First-principles data

Task: estimate the DFT (r2SCAN) result for PdTa (P4/nmm, no. 129) (uniaxially strained by -0.8% along [100]).
Answer: V/N 16.4 A^3/atom

Task: estimate the hybrid DFT (HSE06) result for BiAuBa2 (Fm-3m, no. 225).
Answer: V/N 36.6 A^3/atom

Experimentally, BN (F-43m) has a volume of 5.91 Å³/atom (diffraction).
Task: estimate the rev-vdW-DF2 result for BN (Fmm2).
Answer: V/N 8.9 A^3/atom

Task: estimate the PET-OMAD-S (machine-learned potential) result for Bi2SrBaS5 (Cm, no. 8).
Answer: V/N 28.7 A^3/atom